Formula, Symmetry, Case, measured, Theory, Remark, Result
Cs2 F4 O2 W1, #12, -, -, r²SCANh, -, theoretical lowest direct bandgap 3.85 eV; ρ_calc 5.40 g/cc; E_hull (compound itself excluded from the hull) 93 meV per atom
Fe1 Lu2 Mn1 O6, #14, -, -, r²SCAN+U, -, spin polarisation of the current along its most favourable direction 0.0 %; largest altermagnetic splitting between spin-up and spin-down bands 0.00 eV; average altermagnetic spin splitting 0.000 eV; energy gain of the most stable altermagnetic configuration over the lowest non-altermagnetic one -13.0 meV per magnetic atom
Fe5 O8, #216, -, -, DFT (r2SCAN), -, ρ_calc 4.69 g/cc; E_hull (compound itself excluded from the hull) 167 meV per atom; cohesive energy (E_coh) 5.00 eV per atom; DOS at the Fermi level 0.22 per eV per atom
K2Ca(OH)2Se·6H2O, #99, -, -, r²SCAN+rVV10, -, enthalpy of formation -1.26 eV per atom
As4 Te3, #166, -, -, r²SCAN+rVV10, -, ρ_calc 6.63 g/cc; E_hull (compound itself excluded from the hull) 132 meV per atom; cohesive energy (E_coh) 2.70 eV per atom; DOS at the Fermi level 0.41 per eV per atom
Cu2 O3 Ti1, #12, -, -, hybrid DFT (HSE06), -, volume per atom 12.4 A^3/atom
Cs1 Na5 S3, #129, -, -, DFT (r2SCAN), -, volume per atom 25.4 A^3/atom
Cl1 I1 Nb1 S2, #8, -, -, r²SCAN+rVV10, -, theoretical band gap of the free-standing monolayer 1.74 eV
orthorhombic AgF2, -, -, density = 5.942 g/cm³ (orthorhombic), DFT (r2SCAN), -, ρ_calc 5.79 g/cc; cohesive energy (E_coh) 2.87 eV per atom
Al1 Eu1 Pt1, #62, -, -, DFT (r2SCAN), -, volume per atom 20.9 A^3/atom
ordered Ba0.5Sr1.5PBr, #8, -, -, DFT (r2SCAN), -, ρ_calc 3.87 g/cc; cohesive energy (E_coh) 3.93 eV per atom
delafossite CuFeO2, R-3m, -, "formation enthalpy = -127.3 kcal/mol, or -1.38 eV/atom (single crystal, 298 K)", PBE+U, -, enthalpy of formation -1.25 eV per atom
Ba2 Ir1 Nb1 O6, #225, -, -, DFT (r2SCAN), -, ρ_calc 8.16 g/cc; cohesive energy (E_coh) 6.08 eV per atom
Na2 O8 S2, #2, -, -, DFT (r2SCAN), -, net spin moment 0.00 μ_B/atom
Co2 Pa3, #148, -, -, DFT (r2SCAN), -, enthalpy of formation -0.16 eV per atom
Al2 Ba1 Li1 Si2, #164, -, -, DFT (r2SCAN), -, volume per atom 21.3 A^3/atom
Cl9 Cs3 Zr2, #194, -, -, r²SCAN+rVV10, -, theoretical band gap 0.84 eV
Be1 Li1 N1, #129, -, -, DFT-PBE, -, net spin moment 0.00 μ_B/atom
Al7 Au2 Mo1, #139, -, -, DFT (r2SCAN), -, ρ_calc 6.67 g/cc; E_hull (compound itself excluded from the hull) 143 meV per atom; cohesive energy (E_coh) 4.05 eV per atom; DOS at the Fermi level 0.30 per eV per atom
PbFCl-type LaSeF, #129, -, -, hybrid DFT (HSE06), -, enthalpy of formation -3.23 eV per atom
Cl3 Cs1 Cu1, #15, -, Cl3 Cs1 Cu1 (P6122): volume = 26.94 Å³/atom (diffraction), r²SCAN+rVV10, -, volume per atom 26.3 A^3/atom
FePO4-II, -, -, "FePO4 (P3121): volume = 13.62 Å³/atom (173 K, diffraction)", r²SCAN+U, -, volume per atom 10.8 A^3/atom
Pt3 Sc3 Ti2, #193, -, -, DFT (r2SCAN), -, net spin moment 0.28 μ_B/atom
Cu3 Ti2 Zr2, #191, -, -, DFT-PBEsol, -, volume per atom 15.4 A^3/atom
cubic Ba2BiTaO6, Fm-3m, -, -, r²SCAN+rVV10, -, enthalpy of formation -2.82 eV per atom
Ge1 Li1 Mn2, #63, transition: Néel, -, "PBE linear response, mean field", -, molecular-field Néel point from a linear-response calculation 969 K
Cr1 H2 O3, #1, -, -, hybrid DFT (HSE06), -, theoretical lowest direct bandgap 0.42 eV
Cs3Co2O5, Pm, -, -, r²SCAN+U, -, volume per atom 21.6 A^3/atom
F6 Ir1 Li1, #148, -, -, DFT-PBE, -, ρ_calc 4.61 g/cc; E_hull (compound itself excluded from the hull) -29 meV per atom; cohesive energy (E_coh) 3.90 eV per atom; DOS at the Fermi level 1.20 per eV per atom
Rb2OsO4, I4/mmm, -, -, r²SCAN+rVV10, the magnetic order is undecided, net spin moment 0.18 μ_B/atom
Ba2BeAs2, Cmce, -, -, DFT (r2SCAN), -, net spin moment 0.00 μ_B/atom
Ga7 Ir10 Sc3, #12, -, -, DFT (r2SCAN), -, volume per atom 14.6 A^3/atom